First-principles data

compound & symmetry & case & method & remark & result & experiment \\
\hline
monoclinic C$_6$H$_5$N$_3$OS & P2$_1$, No. 4 & external pressure of 2 GPa & r2SCAN+D3(BJ) & without LO-TO splitting & highest-frequency Γ mode without LO–TO splitting 3218 cm-1 & - \\
monoclinic ordered Ba$_{0.5}$Sr$_{0.5}$O$_2$ & C2/m, No. 12 & external pressure of 16 GPa & sX-LDA & - & theoretical band gap E$_g$ 4.0 eV & - \\
β-MnO$_2$ & - & - & HSE & - & largest on-site spin moment 2.528 Bohr magnetons & ordered moment 2.34 μB (rutile, for Mn, neutron scattering) \\
Li4NI & P4/nmm & - & rev-vdW-DF2 & - & electron band mass 0.26 m_0 & - \\
hexagonal RbFeI$_3$ & P6$_3$/mmc, No. 194 & ↑↓↑↓ spin order & GGA-PBEsol & doubtful & total energy with respect to the ferromagnetically initialised state 68.37 meV per Fe atom & - \\
1T-TiSe$_2$ & P$\bar{3}$m1, No. 164 & external pressure of 0.5 GPa & r2SCAN+rVV10 & - & mean density of states in a window of roughly ±0.2 eV centred on E$_F$ 0.227 states/eV per atom; avg. Fermi velocity v$_F$ 3.246 10⁵ m/s & - \\
monoclinic SnPt$_3$Te$_8$ & P2/m, No. 10 & - & r²SCAN & - & mean density of states in a window of roughly ±0.4 eV centred on E$_F$ 0.341 states/eV per atom & - \\
monoclinic PbGe$_4$O$_9$ & C2, No. 5 & +1.2% [100] uniaxial strain & PET-MAD-S 1.6 (machine-learned potential) & - & E$_{strain}$ 0.747 meV per atom; uniaxial stress (+ tensile, − compressive) 1.575 GPa & - \\
trigonal GaBP$_2$ & P3m1, No. 156 & - & GGA-PBEsol & without LO-TO splitting & highest-frequency Γ mode without LO–TO splitting 726 cm-1 & - \\
monoclinic C$_6$N$_6$O$_3$ & P2$_1$, No. 4 & external pressure of 2 GPa & r2SCAN+D3(BJ) & doubtful & harmonic average of the effective mass of holes over crystal directions 3.570 m_0 & - \\
trigonal TaMo$_3$Se$_7$Te & P3m1, No. 156 & - & OFR2 & - & mean density of states in a window of roughly ±0.4 eV centred on E$_F$ 0.257 states/eV per atom & - \\
monoclinic TlGeTe$_3$ & P2$_1$/m, No. 11 & external pressure of 2 GPa & GGA-PBEsol & - & theoretical band gap E$_g$ 0.0 eV & - \\
cubic MgO$_2$ & - & - & GGA-PBEsol & doubtful & harmonic average of the effective mass of holes over crystal directions 3.711 m_0 & - \\
tetragonal XeBr$_2$ & I4/mmm, No. 139 & - & SG4 & - & mean clamped-ion dielectric constant 2.444; long-wavelength refractive index n$_∞$ averaged over polarisation directions 1.563; double refraction (n$_e$ − n$_o$) 0.421 & - \\
orthorhombic LuMn$_2$B$_6$ & Immm, No. 71 & - & LAK & doubtful: it includes the strain energy of another functional's geometry & E$_f$ -0.4 eV/atom & - \\
trigonal Cs$_2$Li$_4$ReO$_6$ & P$\bar{3}$m1, No. 164 & - & HSE & - & density 5.575 g/cm3; mean nearest-neighbour (NN) spacing 2.128 Å; lattice constant a 5.956 Å; c lattice constant 5.582 Å; average Re-site bond length (6 nearest neighbors) 1.917 Å & - \\